{"formula": "hexagonal ordered Ta0.5Nb0.5S2", "sg": "P-6m2", "xc": "r²SCAN+rVV10", "mean atomic volume [A^3/atom]": 19.8}
{"formula": "monoclinic ordered Sc3Se0.5S1.5", "sg": "P21/m", "xc": "DFT (r2SCAN)", "mean atomic volume [A^3/atom]": 19.6}
{"formula": "tetragonal barium platinum arsenide (Ba4PtAs)", "sg": "I4/mcm", "xc": "DFT (r2SCAN)", "mean atomic volume [A^3/atom]": 39.8}
{"formula": "tetragonal Ba2MgCu3Sn4 intermetallic", "sg": "P-4m2", "xc": "DFT (r2SCAN)", "mean atomic volume [A^3/atom]": 24.7}
{"formula": "Mg2Pd3Zn", "sg": "Cmmm", "xc": "DFT (r2SCAN)", "mean atomic volume [A^3/atom]": 15.0}
{"formula": "tetragonal cesium nickel oxide (Cs2NiO2)", "sg": "I4/mmm", "xc": "r²SCAN+U+rVV10", "mean atomic volume [A^3/atom]": 25.5}
{"formula": "monoclinic HoCrO4Br", "sg": "C2/m", "xc": "DFT (r2SCAN)", "mean atomic volume [A^3/atom]": 16.3}
{"formula": "tetragonal Bi2O2ICl", "sg": "P4mm", "xc": "r²SCAN+rVV10", "mean atomic volume [A^3/atom]": 21.6}
{"formula": "UPdSn", "sg": "P63/mmc", "xc": "DFT (r2SCAN)", "mean atomic volume [A^3/atom]": 20.9}
{"formula": "NpCCl", "sg": "C2/m", "xc": "r²SCAN+rVV10", "mean atomic volume [A^3/atom]": 20.6}
{"formula": "triclinic C11H11F3N2O4S", "sg": "P-1", "xc": "r²SCAN+rVV10", "mean atomic volume [A^3/atom]": 10.2}
{"formula": "trigonal nickel iridium fluoride (NiIrF6)", "sg": "P-31c", "xc": "r²SCAN+U", "mean atomic volume [A^3/atom]": 11.9}
{"formula": "tetragonal ordered W0.2Mo0.8Rh", "sg": "P4/mmm", "xc": "DFT (r2SCAN)", "mean atomic volume [A^3/atom]": 14.5}
{"formula": "MnAu6Al2", "sg": "C2/m", "xc": "DFT (r2SCAN)", "mean atomic volume [A^3/atom]": 16.6}
{"formula": "tetragonal potassium lead plutonium bromide (KPbPuBr6)", "sg": "P42nm", "xc": "r²SCAN+U", "mean atomic volume [A^3/atom]": 39.2}
{"formula": "PtSeS", "sg": "P21/m", "xc": "r²SCAN+rVV10", "mean atomic volume [A^3/atom]": 20.1}
{"formula": "NiAsS", "sg": "Pmn21", "expt.": "NiAsS (P213): volume 15.34 Å³/atom (diffraction)", "xc": "DFT (r2SCAN)", "mean atomic volume [A^3/atom]": 15.8}
{"formula": "rhombohedral magnesium cobalt manganese oxide (MgCoMn3O8)", "sg": "R-3m", "xc": "r²SCAN+U", "mean atomic volume [A^3/atom]": 11.0}
{"formula": "cubic NbFe4Ga intermetallic", "sg": "F-43m", "xc": "DFT (r2SCAN)", "mean atomic volume [A^3/atom]": 13.1}
{"formula": "Tl2Mn3O8", "sg": "C2/m", "xc": "r²SCAN+U", "mean atomic volume [A^3/atom]": 12.1}
{"formula": "rhombohedral Pt6AgIn8 intermetallic", "sg": "R-3", "xc": "DFT (r2SCAN)", "mean atomic volume [A^3/atom]": 20.0}
{"formula": "tetragonal Pd12AgSn3 intermetallic", "sg": "P4/mmm", "xc": "DFT (r2SCAN)", "mean atomic volume [A^3/atom]": 15.9}
{"formula": "trigonal Sc2HfIr2 intermetallic", "sg": "P-3m1", "xc": "DFT (r2SCAN)", "mean atomic volume [A^3/atom]": 19.7}
{"formula": "orthorhombic Sr2MgCu2 intermetallic", "sg": "Immm", "xc": "DFT (r2SCAN)", "mean atomic volume [A^3/atom]": 26.5}